DFT results

Calculations on ThMoCN$_{2}$ (Cc) with DFT-r2SCAN yield a magnetic moment of 0.00 μB per atom.

Calculations on ThSn4Sb5 (R-3m) with DFT-r2SCAN yield a volume of 30.4 Å³ per atom.

With DFT-PBEsol, we obtain for tetragonal yttrium dicarbide a phonon-limited resistivity at 300 K of 12.8 μΩ cm. Experiment gives it a resistivity of 30 μΩ cm.

With DFT-HSE06, we obtain for Br$_6$Cl$_2$Li$_6$Mg (#44) a computed least direct gap of 6.07 eV.

Calculations on delafossite silver ferrite (#166) with r2SCAN+rVV10, averaged at 300 K yield a mean hole mass of 1.71 mₑ.

With r2SCAN+D4, we obtain for triclinic MoO$_3$·H$_2$O a formation energy of -1.63 eV per atom. Experiment gives it a formation enthalpy of -1.591 eV/atom (white, 298 K).

Calculations on chalcopyrite As$_2$BeSi (temperature: 300) with Boltzmann equation in PET-OMAD (on a structure that the potential relaxed and DFT didn't) yield a free path beyond which half of the heat is carried at 300 K by the Boltzmann equation in a learned potential of 429.2 nm.

With r2SCAN+rVV10, we obtain for B$_2$Li$_2$O$_5$ (#5) a magnetic moment of 0.00 μB per atom.

With r2SCAN+rVV10, we obtain for BaGe$_3$ (#194) a computed band gap of 0.00 eV. Experimentally, BaGe3 (P63/mmc) has a band gap of 0 eV (a metal, no gap).

Calculations on CoH$_3$Ti (#63) with DFT-r2SCAN yield a formation energy of -0.31 eV per atom.

With PBEsol with the coupling to phonons, we obtain for Cu$_3$RhScZn (#160) a Sommerfeld coefficient γ of 17.18 mJ/(mol K²).

Calculations on PbPtTl (#216) with DFT-r2SCAN yield a volume of 25.1 Å³ per atom.

Calculations on lithium metasilicate (#36) with r2SCAN+rVV10 yield a volume of 9.6 Å³ per atom. Measurements on it find a volume of 9.84 Å³/atom (diffraction).

With DFT-HSE06, we obtain for Co$_2$FeP$_6$ (#58) a computed least direct gap of 1.42 eV.

With r2SCAN+rVV10, we obtain for Li2Si4O9 (P2) a formation energy of -2.88 eV per atom.

With DFT-PBEsol, we obtain for TaMo (P4/nmm) a phonon-limited resistivity at 300 K along the best direction of 5.66 μΩ cm, a ratio of the highest to the lowest resistivity by direction of 1.71 and a resistivity at 300 K of a square wire 8 nm wide of 13.8 μΩ cm.

Calculations on AuCrS4 (P2/m) with DFT-HSE06 yield a computed least direct gap of 1.35 eV.

With DFT-r2SCAN, we obtain for LiScF4 (I41/a) a density of 3.42 g/cm³, an energy above competing phases of -9 meV/atom and a cohesive energy of 5.42 eV/atom.

Calculations on LiPS$_2$Tm$_2$ (#160) (temperature: 300) with Boltzmann equation in PET-OMat, on a structure that the potential relaxed and DFT didn't yield a share of the lattice thermal conductivity that is tunnelling between modes at 300 K by the Boltzmann equation in a learned potential of 2 %, a share of the heat-carrying phonons' scattering that is by four-phonon collisions at 300 K by the Boltzmann equation in a learned potential of 9 % and a free path beyond which half of the heat is carried at 300 K by the Boltzmann equation in a learned potential of 40.7 nm.

Calculations on CsGa(SeO3)2 (R-3m) with DFT-HSE06 yield a computed least direct gap of 5.54 eV.

With DFT-r2SCAN, we obtain for CrGeS$_4$Tl (#10) a hole mass in the heaviest direction of 1.93 mₑ, a holes' distance to the next band at their edge of 0.46 eV, an electrons' least distance to the next band, among the states near their edge of 0.43 eV and a holes' least distance to the next band, among the states near their edge of 0.28 eV.

With DFT-r2SCAN, we obtain for Be$_2$LiPt (#225) a volume of 10.6 Å³ per atom.

With DFT-r2SCAN, we obtain for Cu$_2$O$_5$Sr$_2$ (#55) a volume of 12.3 Å³ per atom.

Calculations on MgZnMo3N5 (P3m1) with PBEsol, at 300 K with vibrations yield a volume at 300 K with vibrations by PBEsol of 9.78 Å³ per atom.